Ga4 Sb2 Se1 Sn1 in I-42m, no. 121 was studied in r²SCAN+rVV10, where its mass per unit volume equals 5.43 g/cc, its ΔE vs. competing phases equals 46 meV atom⁻¹ and its cohesive energy Ec equals 3.20 eV per atom. Within r2SCAN meta-GGA, the Bi1 In2 O5(11-2) surface in C2/c, no. 15 is found to have an E_surf of 0.80 J m-2. Within r²SCAN+D4, S2 Sb4 Te1 in R-3m, no. 166 is found to have a total magnetic moment per atom of 0.00 Bohr magnetons per atom. Within r2SCAN meta-GGA, the Ca5 Cu1 Si3(0001) surface in P6_3/mcm, no. 193 (remark: perhaps lowered by a distortion) is found to have an E_surf of 0.67 J m-2. Within HSE06 hybrid DFT, Ba1 Mg2 O3 in Cmc2_1, no. 36 is found to have a total magnetic moment per atom of 0.00 Bohr magnetons per atom. Within r²SCAN+rVV10, As2 Ge1 Te4 in R-3m, no. 166 is found to have a volume of 27.5 Å^3/atom. cubic spinel ZnAl2S4 was studied in r2SCAN meta-GGA, where its lattice thermal conductivity along the a axis at 300 K from the Boltzmann transport equation with r2SCAN equals 11.79 W m⁻¹ K⁻¹, its lattice contribution to the thermal conductivity along b at 300 K (Boltzmann transport, r2SCAN meta-GGA) equals 11.79 W m⁻¹ K⁻¹, its κL,c(300 K) from DFT (r2SCAN) + phonon BTE equals 11.79 W m⁻¹ K⁻¹, its MFP below which phonons contribute 50% of κ_lat at 300 K (r²SCAN, BTE) equals 122.7 nm, its isotope-pure κph at T = 300 K, averaged over directions (BTE, r2SCAN) equals 11.97 W m⁻¹ K⁻¹ and its relative weight of four-phonon processes in the scattering of heat-conducting phonons at 300 K (r2SCAN Boltzmann transport) equals 4.1 %. Within r²SCAN+rVV10, the Se1 Sn3 Te2(100) surface in Pnma, no. 62 is found to have an ionisation energy of 4.52 eV. Within r2SCAN meta-GGA, Ca2 Ga3 Zn1 in Cm, no. 8 is found to have a spectral bandwidth of optical hyperbolicity of 0.00 eV, a C*ab of 4, a perceptual lightness L* of 80.2, an a* (+ red, − green) of -3, a b* value of -3 and a smallest eigenvalue of the plasma frequency tensor of 3.29 eV. Cu2 Ge1 S2 Te1 in Imm2, no. 44 was studied in HSE06 hybrid DFT, where its calculated E_gap equals 1.01 eV. Ag1 In1 Mg2 Te4 in I-42m, no. 121 was studied in r2SCAN meta-GGA, where its mass per unit volume equals 4.78 g/cc, its ΔE vs. competing phases equals 8 meV atom⁻¹ and its cohesive energy Ec equals 2.93 eV per atom. B4 W1 in P6_3/mmc, no. 194 was studied in r²SCAN, from the Fermi surface, where its average plasma frequency equals 3.33 eV. Within isotropic Eliashberg theory in r²SCAN, Al5 Pt3 Th2 in Cmc2_1, no. 36 is found to have a superconducting critical temperature Tc (isotropic Migdal–Eliashberg, r2SCAN) of 0.0 K. Zn2GeS4 in I-4 was studied in r2SCAN meta-GGA, where its clamped-ion dielectric permittivity ε(∞) equals 5.71, its lowest zone-centre optical mode frequency equals 100 cm⁻¹, its highest zone-centre phonon wavenumber with the longitudinal-optical (LO) correction equals 414 cm⁻¹ and its maximum principal static relative permittivity equals 8.81. Ho3 Tl4 in R-3, no. 148 was studied in r2SCAN meta-GGA, where its mass per unit volume equals 11.84 g/cc, its ΔE vs. competing phases equals 6 meV atom⁻¹ and its D(EF) equals 0.64 per eV per atom. Ni1 O9 S3 in Cc, no. 9 was studied in r²SCAN+U, where its calculated smallest direct band-gap energy Eg,dir equals 2.38 eV. Ag25 Bi3 O18 in P-3, no. 147 was studied in r²SCAN+rVV10, where its mass per unit volume equals 8.38 g/cc, its ΔE vs. competing phases equals -6 meV atom⁻¹ and its cohesive energy Ec equals 3.37 eV per atom. the S1 Sb3 Zr5(11-22) surface in P6_3/mcm, no. 193 was studied in DFT (PBEsol), where its E_surf equals 1.22 J m-2. Within r2SCAN meta-GGA, La2 Se1 Sn1 in I4_1/amd, no. 141 is found to have a bulk modulus K of 56 GPa. The (111) surface of Mg5Ag3 in I4/mcm was studied in r2SCAN meta-GGA, where its E_surf equals 0.93 J m-2. orthorhombic MgSiN2 (temperature: 300) was studied in r2SCAN meta-GGA, where its largest eigenvalue of κ_lat (r2SCAN, phonon BTE, T = 300 K) equals 61.33 W m⁻¹ K⁻¹, its isotope-pure κph at T = 300 K, averaged over directions (BTE, r2SCAN) equals 60.74 W m⁻¹ K⁻¹, its relative weight of four-phonon processes in the scattering of heat-conducting phonons at 300 K (r2SCAN Boltzmann transport) equals 2.1 %, its MFP below which phonons contribute 50% of κ_lat at 300 K (r²SCAN, BTE) equals 212.8 nm, its lattice thermal conductivity along the a axis at 300 K from the Boltzmann transport equation with r2SCAN equals 53.98 W m⁻¹ K⁻¹ and its lattice contribution to the thermal conductivity along b at 300 K (Boltzmann transport, r2SCAN meta-GGA) equals 61.33 W m⁻¹ K⁻¹. When it is measured, the thermal conductivity is 23 W/(m K) (polycrystal, 300 K). Within a calculation of effective masses (r²SCAN on HSE06's structure, without spin-orbit coupling), Nb1 O4 Si1 in Pmmn, no. 59 is found to have an absolute CBM offset between spin channels of 0.00 eV, an energy separation to the next conduction band at the CBM of 0.55 eV, a minimum splitting between the top two valence bands near the VBM of 0.00 eV, an effective hole mass mh* along the direction of smallest mass of 1.17 m₀, a magnitude of the exchange splitting of the valence band edge of 0.00 eV and a vertical energy spacing from the valence band edge to the next band below of 0.00 eV. Within r2SCAN meta-GGA, the Ni1 Sn3 Sr1(100) surface in I4mm, no. 107 (non-spin-polarized) is found to have an E_surf of 0.63 J m-2. La2 N1 in R-3m, no. 166 was studied in DFT-LDA, where its mass per unit volume equals 6.57 g/cc, its ΔE vs. competing phases equals 26 meV atom⁻¹ and its D(EF) equals 1.00 per eV per atom.